DFT results

SnSi2CGe2 (space group Imm2, no. 44), (010) biaxial strain, ε = +1.2% by PET-OMAD-S (machine-learned potential) -> energy relative to the unstrained structure 3.010 meV per atom, direction-averaged in-plane stress σip (positive for tension) 2.150 GPa
LaC6 (space group Pm-3m) by DFT-r2SCAN -> cell volume per atom 10.7 A^3/atom
Sr2NbTiO6 (space group P4/mmm, no. 123) by DFT-PBEsol -> volumetric mass density 5.502 g/cm³, average nearest-neighbour interatomic distance 2.124 Å, lattice parameter along the a axis 3.963 Å, c-axis length 7.916 Å, average nearest-neighbor distance at the 6-coordinate Nb site 1.985 Å
In2GaYN4 (space group Pm, no. 6), [001] axis strained uniaxially by -1% by DFT-PBEsol -> computed band-gap energy 0.67 eV
Al (space group Fm-3m) by rev-vdW-DF2 -> DOS within ~0.2 eV of EF 0.395 states/eV per atom, mean magnitude of the group velocity on the Fermi surface 15.13 10⁵ m/s, Voigt–Reuss–Hill shear modulus 26.57 GPa, isotropic Young's modulus in the Voigt–Reuss–Hill (VRH) scheme 71.10 GPa, C11 103.7 GPa, C12 57.76 GPa; vs observed: shear modulus 26.5 GPa (298 K), Young's modulus 71 GPa (in tension), C11 108 GPa (fcc, single crystal, 298 K), C12 61.3 GPa (cubic, single crystal, 298 K)
ordered Ta0.5Nb0.5O2 (space group P-42_1m, no. 113) by PET-OMat-S (machine-learned potential) (remark: without LO-TO splitting) -> highest-frequency Γ mode without LO–TO splitting 727 cm-1
Li2CuO2 (space group C2/m, no. 12) by SevenNet-0 (machine-learned potential) -> configurational energy (Immm ordering taken as zero) 114.5 meV per atom
GaP by GFN1-xTB (tight binding) -> cell volume per atom 22.5 A^3/atom; vs observed: volume 20.24 Å³/atom (diffraction)
Hf3Si3N8 (space group Imm2, no. 44) by DFT-r2SCAN (remark: doubtful: it includes the strain energy of another functional's geometry) -> formation energy per atom -1.22 eV atom⁻¹
ordered Mg0.75Zn0.25O (space group Imm2, no. 44) by DFT-PBEsol -> harmonic average of the effective mass of holes over crystal directions 1.874 m_0
ordered In0.5Al0.5N (space group P3m1, no. 156), [0001] axis strained uniaxially by +1.5% by DFT-PBEsol -> energy relative to the unstrained structure 2.110 meV per atom, axial stress under uniaxial loading (tensile positive) 3.798 GPa
α-Ti (space group P63/mmc), +4.5% uniaxial strain along [11-20] by MEAM (force field) -> cell volume per atom 17.9 A^3/atom; vs observed: unstrained Ti (P63/mmc): volume 17.66 Å³/atom (diffraction)
Mn (space group Fm-3m, no. 225), initial structure: fcc by DFT-PBEsol -> DOS at the Fermi level 1.451 states/eV per atom, mean magnitude of the group velocity on the Fermi surface 4.147 10⁵ m/s
TiTaRuCu (space group F-43m, no. 216), at 6 GPa by DFT-PBE -> lowest optical phonon frequency at Γ (imaginary shown as negative) 130.2 cm-1
GeSi2N4 (space group R3m), +1.2% biaxial strain in the (11-20) plane by GFN1-xTB (tight binding) -> cell volume per atom 9.6 A^3/atom
Sr2PbTi3O9 (space group P4/mmm, no. 123), (001) biaxial strain, ε = +1% by DFT-r2SCAN -> lattice parameter along the a axis 3.961 Å, c-axis length 11.70 Å, volumetric mass density 6.065 g/cm³, average nearest-neighbour interatomic distance 2.124 Å, shortest Ti–X distance (X in the first shell) 1.941 Å, longest Ti–X distance (X = first-shell neighbor) 1.980 Å
ZnSnO3 (space group R3c), +1.5% uniaxial strain along [0001], other dimensions held by rigid-ion Morse (force field) -> energy relative to the unstrained structure 2.333 meV per atom, axial stress under uniaxial loading (tensile positive) 4.476 GPa
Ti2VMoSi4 (space group Pmm2, no. 25) by vdW-DF-cx -> DOS within ~0.2 eV of EF 0.607 states/eV per atom
NaYF4 (space group R-3m) by DFT-PBE -> bulk modulus B0 50 GPa
cubic CsHgCl3 (space group Pm-3m, no. 221), [110] axis strained uniaxially by +1.5% by PBE+D3(BJ) -> cell volume per atom 30.4 A^3/atom; vs observed: unstrained CsHgCl3 (Pm-3m): volume 32.20 Å³/atom (diffraction)
TaMoSe2Te2 (space group P3m1, no. 156), (0001) biaxial strain, ε = +2.4% by DFT (LDA) -> DOS within ~0.2 eV of EF 0.531 states/eV per atom
ordered Hf0.5Zr0.5O2 (space group P-4m2, no. 115), [100] axis strained uniaxially by -2% by DFT-PBE (remark: doubtful) -> harmonic average of the effective mass of holes over crystal directions 1.244 m_0
Cs2AgTaS4 (space group Fddd, no. 70), [001] axis strained uniaxially by +3% by DFT-PBEsol -> cell volume per atom 32.1 A^3/atom; vs observed: unstrained Cs2AgTaS4 (Fddd): volume 32.40 Å³/atom (diffraction)
Ge2Ga2Te5 (space group P-3m1), on the lattice of Ge2Sc2Te5 by rVV10 -> lowest optical phonon frequency at Γ (imaginary shown as negative) -64.77 cm-1